Simulation summary

PET-OMat-S (machine-learned potential) run on FeTi2 (I4/mmm) finished: shear modulus (Hill average) = 59.21 GPa, Young's modulus (Hill average) = 156.5 GPa, elastic constant C11 = 282.9 GPa, elastic constant C12 = 69.17 GPa, elastic constant C13 = 94.70 GPa, elastic constant C33 = 233.2 GPa
HSE run on PtNi2CuAl4 (P4mm) (remark: doubtful) finished: shear modulus (Hill average) = 64.48 GPa, Poisson's ratio (Hill average) = 0.322
r²SCAN run on Be2Si2P3Sb (C2), on the lattice of Be2Si2P3As finished: shear modulus (Hill average) = 71.65 GPa, Young's modulus (Hill average) = 177.5 GPa, Poisson's ratio (Hill average) = 0.239, longitudinal speed of sound in a polycrystal = 7.741 km/s, transverse speed of sound in a polycrystal = 4.535 km/s
PET-OMat-S (machine-learned potential) run on Ti2RuRhCo2Al2 (P-4m2) finished: shear modulus (Hill average) = 90.57 GPa, Young's modulus (Hill average) = 234.8 GPa, elastic constant C11 = 322.6 GPa, elastic constant C12 = 106.4 GPa, elastic constant C13 = 146.6 GPa, elastic constant C33 = 284.1 GPa
r²SCAN run on Ga2AlIn3P3Sb3 (P31m), using the In3AlGa2As3Sb3 cell parameters finished: shear modulus (Hill average) = 31.92 GPa, Young's modulus (Hill average) = 78.12 GPa, elastic constant C11 = 94.65 GPa, elastic constant C12 = 28.89 GPa, elastic constant C13 = 16.71 GPa, elastic constant C33 = 110.1 GPa
SG4 run on Al2MgGeN4 (I-42m) finished: shear modulus (Hill average) = 97.68 GPa, Young's modulus (Hill average) = 248.8 GPa, elastic constant C11 = 265.1 GPa, elastic constant C12 = 133.4 GPa, elastic constant C13 = 154.2 GPa
MACE-MPA-0 (machine-learned potential) run on Li8Mn3Hf (P3m1) (remark: not the ground state) finished: shear modulus (Hill average) = 12.42 GPa, Young's modulus (Hill average) = 33.83 GPa, elastic constant C11 = 61.90 GPa, elastic constant C12 = 34.19 GPa, elastic constant C13 = 26.83 GPa, elastic constant C33 = 67.04 GPa
SevenNet-0 (machine-learned potential) run on TlSeO2F (P2_1/m) finished: shear modulus (Hill average) = 3.81 GPa, Young's modulus (Hill average) = 10.12 GPa, Poisson's ratio (Hill average) = 0.328, longitudinal speed of sound in a polycrystal = 1.732 km/s, transverse speed of sound in a polycrystal = 0.876 km/s, elastic Debye temperature = 103.8 K
SevenNet-0 (machine-learned potential) run on Nb8Ag (I4/mmm) finished: shear modulus (Hill average) = 11.00 GPa, Young's modulus (Hill average) = 32.24 GPa, elastic constant C11 = 183.3 GPa, elastic constant C12 = 147.6 GPa, elastic constant C13 = 143.1 GPa, elastic constant C33 = 185.0 GPa
SevenNet-0 (machine-learned potential) run on PtNi3Ti3Sb4 (Cm) finished: shear modulus (Hill average) = 31.21 GPa, Young's modulus (Hill average) = 84.90 GPa, Poisson's ratio (Hill average) = 0.360, longitudinal speed of sound in a polycrystal = 4.286 km/s, transverse speed of sound in a polycrystal = 2.004 km/s, elastic Debye temperature = 249.7 K
GGA-PBEsol run on anatase-type tin(IV) oxide finished: shear modulus (Hill average) = 49.67 GPa, Young's modulus (Hill average) = 134.4 GPa, energy relative to the Pbca structure = 17.20 meV/atom, Poisson's ratio (Hill average) = 0.353, longitudinal speed of sound in a polycrystal = 6.008 km/s [experiment: SnO2 (P42/mnm): shear modulus = 101.8 GPa (single crystal, average of measured elastic constants), Young's modulus = 233 GPa, Poisson's ratio = 0.29 (298 K); SnO2 (rutile, P42/mnm): longitudinal speed of sound = 6.91 km/s (polycrystal)]
MACE-MPA-0 (machine-learned potential) run on Sc3PtAu2 (P4/mmm) finished: shear modulus (Hill average) = 39.92 GPa, Young's modulus (Hill average) = 105.5 GPa, elastic constant C11 = 137.9 GPa, elastic constant C12 = 77.10 GPa, elastic constant C13 = 79.24 GPa, elastic constant C33 = 140.1 GPa
rev-vdW-DF2 run on CaPbZn2O2S2 (P3m1), on the lattice of SrPbZn2O2S2 finished: shear modulus (Hill average) = 26.92 GPa, Young's modulus (Hill average) = 69.29 GPa, elastic constant C11 = 100.2 GPa, elastic constant C12 = 37.51 GPa, elastic constant C13 = 33.19 GPa
PET-MAD-S 1.6 (machine-learned potential) run on ZnCa4S5 (R-3m) finished: shear modulus (Hill average) = 21.83 GPa, Young's modulus (Hill average) = 58.93 GPa, elastic constant C11 = 93.99 GPa, elastic constant C12 = 60.78 GPa, elastic constant C13 = 41.21 GPa, elastic constant C33 = 115.3 GPa
PET-OMat-S (machine-learned potential) run on Pt2Np (Fd-3m) finished: shear modulus (Hill average) = 56.63 GPa, Young's modulus (Hill average) = 151.2 GPa, elastic constant C11 = 215.4 GPa, elastic constant C12 = 121.3 GPa, elastic constant C44 = 64.09 GPa, Poisson's ratio (Hill average) = 0.335
GGA-PBEsol run on ScCd2CuTe4 (I-42m), using the CuCd2GaTe4 cell parameters finished: shear modulus (Hill average) = 8.55 GPa, Young's modulus (Hill average) = 24.44 GPa, elastic constant C11 = 64.66 GPa, elastic constant C12 = 54.81 GPa, elastic constant C13 = 53.18 GPa
EAM (force field) run on PdCoFe4 (P4/mmm) (remark: doubtful: it relaxed to a cell whose proportions differ from the given one's by over 8%) finished: shear modulus (Hill average) = 68.69 GPa, Young's modulus (Hill average) = 183.2 GPa, Poisson's ratio (Hill average) = 0.334, longitudinal speed of sound in a polycrystal = 5.530 km/s, transverse speed of sound in a polycrystal = 2.763 km/s, elastic Debye temperature = 403.6 K
PET-OMat-S (machine-learned potential) run on Na3Eu3Sb2Bi (P-62m) finished: shear modulus (Hill average) = 18.01 GPa, Young's modulus (Hill average) = 44.64 GPa, elastic constant C11 = 44.50 GPa, elastic constant C12 = 19.03 GPa, elastic constant C13 = 17.92 GPa, elastic constant C33 = 60.13 GPa
PET-MAD-S 1.6 (machine-learned potential) run on AlB4P3As2 (R3m) finished: shear modulus (Hill average) = 100.8 GPa, Young's modulus (Hill average) = 237.1 GPa, elastic constant C11 = 256.4 GPa, elastic constant C12 = 39.97 GPa, elastic constant C13 = 48.07 GPa, elastic constant C33 = 319.6 GPa
PET-MAD-S 1.6 (machine-learned potential) run on IrTaGe (P-42m) finished: shear modulus (Hill average) = 67.78 GPa, Young's modulus (Hill average) = 180.0 GPa, highest zone-centre vibration of the computed cell = 223.1 cm⁻¹, energy relative to the F-43m order = 261.2 meV/atom, Poisson's ratio (Hill average) = 0.328, longitudinal speed of sound in a polycrystal = 4.443 km/s
EAM (force field) run on FePd3 (P6_3/mmc) finished: shear modulus (Hill average) = 53.12 GPa, Young's modulus (Hill average) = 145.8 GPa, elastic constant C11 = 285.2 GPa, elastic constant C12 = 169.8 GPa, elastic constant C13 = 132.1 GPa, elastic constant C33 = 281.3 GPa
PET-OMat-S+D3(BJ) (machine-learned potential) run on SnCd5S5Se (Cm) finished: shear modulus (Hill average) = 12.45 GPa, Young's modulus (Hill average) = 33.96 GPa, Poisson's ratio (Hill average) = 0.364, longitudinal speed of sound in a polycrystal = 3.440 km/s, transverse speed of sound in a polycrystal = 1.591 km/s, elastic Debye temperature = 180.4 K
GGA-PBEsol run on HgCd5S5Te (P3m1) finished: shear modulus (Hill average) = 15.44 GPa, Young's modulus (Hill average) = 42.46 GPa, elastic constant C11 = 78.60 GPa, elastic constant C12 = 49.08 GPa, elastic constant C13 = 40.99 GPa, elastic constant C33 = 89.10 GPa
HSEsol run on CrMnAl2 (P4/mmm) (remark: doubtful) finished: shear modulus (Hill average) = 46.41 GPa, Young's modulus (Hill average) = 115.7 GPa, elastic constant C11 = 166.3 GPa, elastic constant C12 = 20.79 GPa, elastic constant C13 = 71.72 GPa, elastic constant C33 = 70.63 GPa